First-principles data

Crystal & Symmetry & Case & Functional & Result & experimental value \\
\hline
monoclinic CuNaO$_{2}$ & C2/m & temperature: 300 & Boltzmann equation in PET-MAD, on a structure that the potential relaxed and DFT didn't & share of the lattice thermal conductivity that is tunnelling between modes at 300 K by the Boltzmann equation in a learned potential 1.50 %; share of the heat-carrying phonons' scattering that is by four-phonon collisions at 300 K by the Boltzmann equation in a learned potential 13.6 %; free path beyond which half of the heat is carried at 300 K by the Boltzmann equation in a learned potential 27.2 nm; lattice thermal conductivity along a at 300 K by the Boltzmann equation in a learned potential 5.71 W/(m K); lattice thermal conductivity along b at 300 K by the Boltzmann equation in a learned potential 36.23 W/(m K); lattice thermal conductivity along c at 300 K by the Boltzmann equation in a learned potential 7.51 W/(m K) & - \\
hexagonal Br$_{3}$Cs & P6$_{3}$/mmc & - & HSE06+D3 & calculated least direct gap 1.45 eV; calculated band gap with spin-orbit coupling 1.42 eV; density 4.60 g/cm³; energy above competing phases 66 meV/atom & - \\
triclinic CoNiO$_{3}$ & P$\bar{1}$ & - & r²SCAN+U & net magnetic moment 0.00 μB per atom & - \\
rhombohedral FeLiO$_{2}$ & R$\bar{3}$m & temperature: 300, grain: 20 & Boltzmann equation in PET-OMat, on a structure that the potential relaxed and DFT didn't & mean lattice thermal conductivity at 300 K by the Boltzmann equation in a learned potential 6.63 W/(m K); lattice thermal conductivity in its best direction at 300 K by the Boltzmann equation in a learned potential 8.15 W/(m K); lattice thermal conductivity in its worst direction at 300 K by the Boltzmann equation in a learned potential 3.58 W/(m K); ratio of the best direction's lattice thermal conductivity to the worst's at 300 K by the Boltzmann equation in a learned potential 2.27; mean lattice thermal conductivity with one isotope of each element at 300 K by the Boltzmann equation in a learned potential 6.66 W/(m K); mean width of the phonons, as a share of their frequency, at 300 K by the Boltzmann equation in a learned potential 5.12 % & - \\
AgSbTe2 & P-421m & - & r²SCAN+rVV10 & volume 30.7 Å³ per atom & AgSbTe2 (P4/mmm): volume 27.91 Å³/atom (293 K, diffraction) \\
tetragonal CLaNi & P4$_{2}$/mmc & - & r²SCAN & calculated band gap 0.00 eV & - \\
rhombohedral CLi$_{2}$O$_{2}$ScY & R3m & - & r²SCAN & volume 11.4 Å³ per atom & - \\
monoclinic BCa$_{2}$ClO$_{3}$ & P2$_{1}$/c & - & r²SCAN & net magnetic moment 0.00 μB per atom & - \\